DFT results

rigid-ion Morse (force field) gives rhombohedral Sc2ZnSiO6 in R3 a volume per atom of 10.4 Å³ per atom.
rev-vdW-DF2 predicts that 1T-HfSe2 in P-3m1 (+1.6% uniaxial strain along [1-100], other dimensions held) has a lowest zone-center optical phonon frequency (negative if imaginary) of 86.85 cm-1.
GGA-PBEsol gives B19 VPt a formation energy per atom of -0.58 eV per atom.
r²SCAN+rVV10 predicts that trigonal Zr3S4Te2 in P-3m1 (at 1.5 GPa) has a DOS within ~0.2 eV of EF of 0.216 states/eV per atom.
r²SCAN predicts that monoclinic TiRhAu in C2/c has an average Au-site bond length (12 nearest neighbors) of 2.823 Å.
Experimentally, Si3N4 (P31c) has a = 7.75, c = 5.62 Å (α) and a density of 3.16 g/cm³ (α, observed density, may contain some oxygen). r²SCAN predicts that α-Si3N4 has a length of lattice vector a of 7.752 Å, a unit-cell edge length c of 5.619 Å, a crystallographic density Dx of 3.186 g/cm3, a mean nearest-neighbor separation of 1.727 Å, a minimum first-shell coordination distance d_min of Si of 1.720 Å and a d_max from Si to its first coordination shell of 1.749 Å.
In experiments on Al4C3 (R-3m), the highest zone-centre phonon is 864 cm⁻¹ (the highest of six Raman-active modes, at room temperature, by Raman spectroscopy, on a powder). r²SCAN predicts that rhombohedral Al4C3 (+2.4% uniaxial strain along [11-20]) (remark: without LO-TO splitting) has a highest optical phonon frequency at Γ of 888 cm-1.
BLYP gives trigonal NaScCdCl6 in P3 a formation energy per atom of -1.73 eV per atom.
SevenNet-0 (machine-learned potential) gives tetragonal BeAl2SiN4 in I-42m a volume per atom of 9.6 Å³ per atom.
SevenNet-l3i5 (machine-learned potential) predicts that GaAl3BSb5 in R3m has a modulus of rigidity (Hill average) of 19.69 GPa, a Young's modulus E in the Hill approximation of 52.88 GPa, an elastic constant C11 of 80.88 GPa, an elastic constant C12 of 39.44 GPa, an elastic constant C13 of 41.63 GPa and an elastic constant C33 of 100.1 GPa.
r²SCAN-L gives ReB2-type RuB2 in P63/mmc (+1% uniaxial strain along [0001]) a DOS within ~0.2 eV of EF of 0.395 states/eV per atom, a strain-induced change in total energy of 1.889 meV per atom and a uniaxial stress (+ tensile, − compressive) of 7.076 GPa.
GGA-PBEsol predicts that orthorhombic PbCdSn2TeSe3 in Pmmm has a longitudinal sound velocity vl (polycrystalline) of 3.562 km s⁻¹, a polycrystalline transverse sound velocity of 1.910 km s⁻¹ and a Debye temperature ΘD from the average sound velocity of 211.9 K.
DFT-LDA predicts that tetragonal PtNi4Al5 in P4/mmm has a formation energy per atom of -0.76 eV per atom.
PET-MAD-S 1.6 (machine-learned potential) gives CaMgGe in P4/nmm a lowest zone-center optical phonon frequency (negative if imaginary) of 120.0 cm-1.
When CsI (Pm-3m) at ambient pressure is measured, the volume is 47.62 Å³/atom (diffraction). GGA-PBEsol gives CsCl-type CsI (at 0.5 GPa) a volume per atom of 44.1 Å³ per atom.
r²SCAN+D3(BJ) predicts that 1T-TiS2 (+1.12% shear strain between [11-20] and [1-100]) has a strain-induced change in total energy of 0.474 meV per atom and a shear stress σs of 0.695 GPa.